- Bi2TeO6 [Cmce]: r2SCAN atomic volume 13.4 Å^3/atom
- tetragonal LaVO4 [I41/amd]: r2SCAN atomic volume 15.2 Å^3/atom; vs experiment: LaVO4 (P21/c): volume 13.91 Å³/atom (diffraction)
- intermetallic Ca3AgSn3 [Imm2, No. 44]: r2SCAN atomic volume 29.2 Å^3/atom
- ordered In0.5Ga0.5O [Pbca, No. 61]: r2SCAN atomic volume 14.9 Å^3/atom
- Ba2La3Ti3NbO15 [P3c1]: r2SCAN atomic volume 13.2 Å^3/atom
- CrB-type PrGa: r2SCAN atomic volume 27.0 Å^3/atom; vs experiment: volume 26.45 Å³/atom (diffraction)
- Pb4HfTi3O12 [I4mm]: HSE06 atomic volume 13.6 Å^3/atom
- Ag2HgSiTe4 [I-4]: HSEsol atomic volume 30.5 Å^3/atom
- thallium magnesium chloride Tl2MgCl4 [Cmce, No. 64]: r2SCAN atomic volume 28.0 Å^3/atom
- ordered CdTe0.25Se0.75 [P-43m, No. 215]: B3LYP atomic volume 32.0 Å^3/atom
- Sm-type metallic lithium: optB86b-vdW atomic volume 20.4 Å^3/atom; vs experiment: volume 21.06 Å³/atom (20 K, diffraction)
- In3O4 [Fd-3m]: r2SCAN atomic volume 14.2 Å^3/atom
- LiBC [P63/mmc]: optB86b-vdW atomic volume 7.6 Å^3/atom
- Cd4BeTe5 [I-4]: HSE06 atomic volume 32.2 Å^3/atom
- Ca2PrRh [Pnma]: r2SCAN atomic volume 30.3 Å^3/atom
- zirconium tantalum carbide Zr3Ta2C5 [C2/m, No. 12]: r2SCAN atomic volume 12.2 Å^3/atom